| Crystal | Space group | Case | Functional | Remark | Computed bandgap [eV] | experiment |
|---|---|---|---|---|---|---|
| Ni2CuAl3 | Cmmm | at 10 GPa | HISS | - | 0.00 | - |
| WV | Cmmm | - | HISS | - | 0.00 | - |
| MgSn₄S₅ | R3̄m | on the lattice of Pb4MgS5 | TPSS | - | 0.00 | - |
| Be₂HgCdTe₄ | P3m1 | - | HSE06 | - | 1.36 | - |
| ordered Ga₀.₇₅Al₀.₂₅N | P4̄3m | +2.4% biaxial strain in the (001) plane | HSE06 | - | 3.33 | Ga0.75Al0.25N (alloy, P63mc): band gap = 3.95 eV (film, 106 nm, 300 K, spectroscopic ellipsometry) |
| Y₂O₂Se | P3̄m1 | +2.4% biaxial strain in the (0001) plane | EV93 | - | 2.84 | - |
| GaCd₂AgTe₄ | I4̄2m | - | evGW0@PBEsol | - | 1.19 | - |
| In7AlP8 | F-43m | on the lattice of In7AlAs8 | GW (G0W0@r2SCAN) | - | 0.93 | - |
| WSnSSe₃ | P3m1 | on the lattice of TiWSSe3 | r2SCAN+rVV10 | - | 0.00 | - |
| RhMoZr₂ | Fm3̄m | - | r2SCAN | - | 0.00 | - |
| Pb₄AtI₇ | Cm | - | r2SCAN+rVV10 | - | 2.49 | - |
| AuZrGe₂ | P4/nmm | - | mBEEF | doubtful: the cell isn't fully relaxed | 0.00 | - |
| In5Al2As4Bi3 | R3m | on the lattice of In5Al2As4Sb3 | HSE06 | - | 0.00 | - |
| AlIn₄As₄Sb | R3m | - | r2SCAN50 | - | 1.94 | - |
| alpha-Zr₂N₂S | - | - | HSE06 | - | 1.47 | Zr2N2S (P63/mmc): optical gap = 2.9 eV (film, nanostructure, 99 nm, ellipsometry) |
| wolframite-type VInO₄ | P2/c | +0.75% biaxial strain in the (100) plane | HSE06 | - | 2.99 | - |
| ordered Mg₀.₇₅Zn₀.₂₅Se | R3̄m | at 10 GPa | HSE06 | - | 1.88 | - |
| Li₃BrICl | Cc | +1.5% biaxial strain in the (100) plane | r2SCANh | - | 5.64 | - |
| Zn₂AsBr | I4̄2d | - | RS-DDH | - | 2.25 | - |
| WSe2 | P63mc | - | rVV10 | - | 0.96 | WSe2 (2H): band gap = 1.2 eV (indirect, bulk, approximate) |
| RuRh3Ga4 | P4/mmm | - | PBEsol | - | 0.00 | - |
| Tl2ZrCl4I2 | C2/m | - | PBEsol | - | 2.26 | - |
| Bi₂Sr₃Se₄Te₂ | R3̄m | on the lattice of Sr3Bi2S4Te2 | r2SCAN+D3(BJ) | - | 1.00 | - |
| anti-K2NiF4-type Bi₂Ca₄O | - | +6.75% shear strain between [001] and [110] | PBE0 | - | 1.92 | - |
| Sc₂InYTe₂ | P4mm | - | HSE06 | - | 0.00 | - |
| Ga₇P₂As₃Sb₂ | R3m | on the lattice of In7P2As3Sb2 | WC | - | 0.00 | - |
| ZnLiPO₄ | I4̄ | -1% uniaxial strain along [100] | DD-r2SCANH | - | 8.66 | - |
| PtSSe | R-3m | +3.6% shear strain between [1-100] and [0001] | r2SCAN+D3(BJ) | - | 0.29 | - |
| rock-salt BaO | - | -1.2% biaxial strain in the (001) plane | DSH | - | 4.61 | unstrained BaO (Fm-3m): band gap = 3.8 eV |
| HfCu₂Se₃ | P2₁/m | - | r2SCAN | - | 0.66 | - |
| In₂Te₅ | C2/m | +2.25% uniaxial strain along [010] | r2SCAN+D3(BJ) | - | 0.83 | - |
| Zn₂HgMg₂Te₅ | I4̄m2 | at 1.5 GPa | HISS+SOC | - | 2.00 | - |